Computed values

CuIrTi in Cmcm (at 7.5 GPa) was studied in DFT (PBEsol) (remark: without LO-TO splitting), where its top optical phonon equals 305 cm⁻¹.
N5TaTi2W2 in P3m1 was studied in DFT (PBEsol), where its lowest optical phonon at the zone centre (negative if imaginary) equals 78.63 cm⁻¹, its resistivity from phonons at 300 K (in the basal plane) equals 37.24 μΩ cm, its resistivity from phonons at 300 K (along c) equals 173.1 μΩ cm, its electron-phonon coupling constant λ equals 0.384 and its electrons' mean free path at 300 K equals 4.461 nm.
Within MACE-MPA-0 (machine-learned potential), Cu5V in Cmmm (remark: not the ground state) is found to have a shear modulus (Hill average) of 49.46 GPa, a Young's modulus (Hill average) of 131.4 GPa, a Poisson's ratio (Hill average) of 0.329, a longitudinal speed of sound in a polycrystal of 4.879 km/s, a transverse speed of sound in a polycrystal of 2.464 km/s and an elastic Debye temperature of 354.1 K.
Within hybrid DFT (HSE06), LiLu2NbO6 in R3 (on the lattice of LiLa2NbO6) is found to have a calculated band gap of 4.82 eV.
NNb2Ru in P-6m2 was studied in r2SCAN+rVV10, where its density of states within about 0.2 eV of the Fermi level equals 0.946 states/eV per atom, its mean Fermi velocity equals 2.863 10⁵ m/s, its Drude plasma energy (mean over directions) equals 4.632 eV, its Drude plasma energy (in the basal plane) equals 5.236 eV, its Drude plasma energy (along c) equals 3.088 eV and its resistivity times mean free path, ρλ (mean over directions) equals 7.812 10⁻¹⁶ Ω m².
Within optB88-vdW, CuIn2Zn in P63/mmc is found to have a calculated band gap of 0.00 eV.
Within r2SCAN+rVV10, CrNa2Se4Ti in P2/m is found to have a net moment of 0.50 μB per atom.
BiNa2Se4Y in P2/m was studied in DFT (r2SCAN), where its volume equals 26.3 Å³ per atom.
Within DFT (PBEsol), GeHfPdSi in Pmn21 is found to have a volume of 17.0 Å³ per atom.
Experiment gives MgB2 (P6/mmm) a plasma energy of 6.3 eV (roughly, along c, from the spectral weight below 1.7 eV, at room temperature, by ellipsometry and reflectivity, on a single crystal) and a plasma energy of 6.3 eV (in the basal plane, 295 K, ellipsometry and reflectivity). Within DFT (r2SCAN), AlB2-type MgB2 in P6/mmm is found to have a density of states within about 0.4 eV of the Fermi level of 0.213 states/eV per atom, a Drude plasma energy (mean over directions) of 7.088 eV, a Drude plasma energy (in the basal plane) of 7.254 eV, a Drude plasma energy (along c) of 6.743 eV, a resistivity times mean free path, ρλ (mean over directions) of 9.312 10⁻¹⁶ Ω m² and a resistivity times mean free path, ρλ (in the basal plane) of 8.634 10⁻¹⁶ Ω m².
Within LDA+SOC, CrNi10V in C2/m is found to have a density of states within about 0.4 eV of the Fermi level of 1.324 states/eV per atom, a largest spin moment on one atom of 0.719 μB and a largest orbital moment on one atom, in size of 0.009 μB.
AsGa3InSb3 in R3m (-4.5% biaxial strain in the (0001) plane) was studied in DFT (r2SCAN), where its volume equals 27.0 Å³ per atom.
Within hybrid DFT (HSE06), Mg3Rh2Sc3 in P-62m is found to have a volume of 19.8 Å³ per atom.
Bi2O6SrZr in R3 (at 4 GPa) was studied in hybrid DFT (HSE06), where its calculated band gap equals 4.16 eV.
In experiments on Bi2O2Se (I4/mmm) at ambient pressure, the volume is 18.49 Å³/atom (diffraction). Within PET-OMAD-S (machine-learned potential), Bi2O2Se in I4/mmm (at 10 GPa) is found to have a volume of 16.5 Å³ per atom.
Within optPBE-vdW, TaNbCo4Al6 in I4/mmm (on the lattice of TaNbRh4Al6) is found to have a calculated band gap of 0.00 eV.